trigonal CdMg2SeTe2 [P3m1] | B3LYP | calculated band gap: 2.38 eV
tetragonal LaSc2AlN4 [I-4m2] | PBE | calculated band gap: 0.00 eV
cubic K2SeBr6 [Fm-3m], at 3 GPa | PBEsol | calculated band gap: 1.29 eV
trigonal Ga3P2As [P3m1], +4.5% shear strain between [11-20] and [0001] | GLLB-SC | calculated band gap: 1.75 eV
wurtzite GaSb [P6_3mc] | r²SCAN | calculated band gap: 0.38 eV [observed: GaSb (P63mc): band gap = 0.84 eV (nanostructure, monochromated valence EELS onset)]
ordered W0.5Mo0.5Te2, nanosheet, +1.5% uniaxial strain along a shortest lattice vector | HSE03 | calculated band gap: 1.32 eV
2H delafossite CuGaO2, +3% biaxial strain in the (0001) plane, other dimensions held | HSEsol | calculated band gap: 2.10 eV [observed: unstrained CuGaO2 (phase not stated): optical gap = 3.6 eV (direct absorption edge, at F and L points)]
MoSe2, sheet | HSE03 | calculated band gap: 0.00 eV
cubic Mg2Si | HSE06 | calculated band gap: 0.57 eV [observed: band gap = 0.78 eV (antifluorite, indirect, extrapolated to 0 K, electrical measurements)]
trigonal MgCd2Te3 [P3m1], -1% biaxial strain in the (0001) plane | HSE06@PBE | calculated band gap: 1.91 eV
Sb2SeTe2, nanosheet, +0.5% biaxial strain in its plane | HSE06@PBE | calculated band gap: 1.11 eV
rhombohedral AgNiBiBr [R3m], at 4.5 GPa | PBE | calculated band gap: 0.00 eV